According to SevenNet-l3i5 (machine-learned potential), CsClF6 [R-3] has a stiffness matrix element C44 of 6.48 GPa, a Voigt-Reuss-Hill Poisson ratio ν_VRH of 0.315, a longitudinal wave speed cL in a polycrystal of 2.438 km s⁻¹, a transverse sound velocity vt of the polycrystalline aggregate of 1.268 km s⁻¹ and a Debye temperature derived from elastic moduli of 159.0 K.
According to PET-MAD-S 1.6 (machine-learned potential), tetragonal MoV8 [I4/mmm] has a stiffness matrix element C44 of 27.39 GPa, a Voigt-Reuss-Hill Poisson ratio ν_VRH of 0.377, a longitudinal wave speed cL in a polycrystal of 5.298 km s⁻¹, a transverse sound velocity vt of the polycrystalline aggregate of 2.355 km s⁻¹ and a Debye temperature derived from elastic moduli of 330.2 K.
At the MACE-MPA-0 (machine-learned potential) level, chalcopyrite ZnGeP2 [I-42d] shows a stiffness matrix element C44 of 43.93 GPa, a Voigt-Reuss-Hill Poisson ratio ν_VRH of 0.304, a longitudinal wave speed cL in a polycrystal of 5.452 km s⁻¹, a transverse sound velocity vt of the polycrystalline aggregate of 2.892 km s⁻¹ and a Debye temperature derived from elastic moduli of 351.1 K. When ZnGeP2 (I-42d) is measured, the Debye temperature is 428 K (chalcopyrite, calorimetric, 0 K value, low-temperature specific heat).
At the SevenNet-0 (machine-learned potential) level, Ta2Mo3Fe [R-3m] shows a stiffness matrix element C44 of 33.31 GPa, a highest Γ-point phonon frequency of the simulation cell of 281.8 cm-1, a Voigt-Reuss-Hill Poisson ratio ν_VRH of 0.418, a longitudinal wave speed cL in a polycrystal of 4.475 km s⁻¹, a transverse sound velocity vt of the polycrystalline aggregate of 1.676 km s⁻¹ and a Debye temperature derived from elastic moduli of 224.7 K.
At the MACE-MPA-0 (machine-learned potential) level, tetragonal CdCuAgSiTe4 [I-4] shows a stiffness matrix element C44 of 19.95 GPa and a Voigt-Reuss-Hill Poisson ratio ν_VRH of 0.339.
At the r2SCAN level, hexagonal tungsten disilicide [P6222] shows a stiffness matrix element C44 of 155.4 GPa, a Voigt-Reuss-Hill Poisson ratio ν_VRH of 0.218, a longitudinal wave speed cL in a polycrystal of 6.782 km s⁻¹, a transverse sound velocity vt of the polycrystalline aggregate of 4.073 km s⁻¹ and a Debye temperature derived from elastic moduli of 565.4 K. Experimentally, WSi2 (I4/mmm) has a Poisson's ratio of 0.14 and a Debye temperature of 625 K (single crystal, from elastic constants, from pulse-echo elastic constants at room temperature).
At the MACE-MPA-0 (machine-learned potential) level, LaY2Cu [P4/mmm] shows a stiffness matrix element C44 of 29.84 GPa, a Voigt-Reuss-Hill Poisson ratio ν_VRH of 0.259, a longitudinal wave speed cL in a polycrystal of 3.804 km s⁻¹, a transverse sound velocity vt of the polycrystalline aggregate of 2.169 km s⁻¹ and a Debye temperature derived from elastic moduli of 236.6 K.
According to r2SCAN, trigonal Au3RbSe2 [P-3m1] has a stiffness matrix element C44 of 10.32 GPa, a Voigt-Reuss-Hill Poisson ratio ν_VRH of 0.324, a longitudinal wave speed cL in a polycrystal of 1.700 km s⁻¹, a transverse sound velocity vt of the polycrystalline aggregate of 0.868 km s⁻¹ and a Debye temperature derived from elastic moduli of 93.57 K.
According to PET-OMat-S (machine-learned potential), rhombohedral Al2Zr2Si2C5 [R-3m] has a stiffness matrix element C44 of 142.6 GPa and a Voigt-Reuss-Hill Poisson ratio ν_VRH of 0.227.
At the MEAM (force field) level, Co3Cu2 [R-3m] shows a stiffness matrix element C44 of 57.97 GPa, a Voigt-Reuss-Hill Poisson ratio ν_VRH of 0.342, a longitudinal wave speed cL in a polycrystal of 5.710 km s⁻¹, a transverse sound velocity vt of the polycrystalline aggregate of 2.800 km s⁻¹ and a Debye temperature derived from elastic moduli of 415.0 K.
According to PET-OMat-S (machine-learned potential), tetragonal NiFe2As [I-4] has a stiffness matrix element C44 of 51.35 GPa, a Voigt-Reuss-Hill Poisson ratio ν_VRH of 0.348, a longitudinal wave speed cL in a polycrystal of 4.832 km s⁻¹, a transverse sound velocity vt of the polycrystalline aggregate of 2.330 km s⁻¹ and a Debye temperature derived from elastic moduli of 337.9 K.
According to PET-OMAD-S (machine-learned potential), tetragonal Zn3CuHf4 [P4/mmm] has a stiffness matrix element C44 of 70.00 GPa, a Voigt-Reuss-Hill Poisson ratio ν_VRH of 0.358, a longitudinal wave speed cL in a polycrystal of 3.799 km s⁻¹, a transverse sound velocity vt of the polycrystalline aggregate of 1.786 km s⁻¹ and a Debye temperature derived from elastic moduli of 232.2 K.